DFT results

L12 Ni₃Pd (space group Pm-3m, No. 221) was studied in DFT (LDA), where its V/N equals 11.2 Å3/atom.
ordered Mg₀.₂Zn₀.₈O (space group I4/mmm, No. 139) (+1.5% biaxial strain in the (100) plane) was studied in rigid-ion Morse (force field), where its V/N equals 9.3 Å3/atom.
NbIrAgAl (space group F-43m) was studied in optB88-vdW, where its V/N equals 16.3 Å3/atom.
Zn₂Pb₃Te₅ (space group I-4m2, No. 119) was studied in PET-OMAD-S+D3(BJ) (machine-learned potential), where its V/N equals 36.4 Å3/atom.
In2Ga4AsP3Sb2 (space group C2) was studied in DFT-PBEsol, where its V/N equals 24.9 Å3/atom.
SrAuSn (space group P4/nmm) was studied in HISS, where its V/N equals 28.4 Å3/atom. In experiments on SrAuSn (Pnma), the volume is 25.91 Å³/atom (diffraction).
ZnIn₂SnO₆ (space group R3, No. 146) (+2.4% uniaxial strain along [0001]) was studied in PBEsol+D3, where its V/N equals 12.3 Å3/atom.
LiSrCuF6 (space group P312) was studied in r2SCAN+D4, where its V/N equals 13.0 Å3/atom.
Within DFT-HSE06, Pt₄Pd₄ZnAg (space group C2/m, No. 12) is found to have a V/N of 15.1 Å3/atom.
Within PBEsol+D3, rock salt indium nitride (space group Fm-3m, No. 225) (-3% uniaxial strain along [110]) is found to have a V/N of 12.1 Å3/atom. Experiment gives unstrained InN (P63mc) a volume of 15.39 Å³/atom (diffraction).
InSeH (space group P1) was studied in rVV10, where its V/N equals 25.0 Å3/atom.
CaAg₂GeS₄ (space group I222, No. 23) was studied in PET-OMat-S (machine-learned potential), where its V/N equals 22.8 Å3/atom.
Within DFT-r2SCAN, CdYAsSe (space group R3m, No. 160) is found to have a V/N of 31.5 Å3/atom.
CoCuGa₂ (space group I-4m2, No. 119) was studied in DFT-PBEsol, where its V/N equals 12.3 Å3/atom.
Within SevenNet-0 (machine-learned potential), Sn₂HfGeN₄ (space group Cm, No. 8) is found to have a V/N of 16.0 Å3/atom.
NbAg₃ (space group P4/nmm, No. 129) was studied in r2SCAN-L, where its V/N equals 18.1 Å3/atom.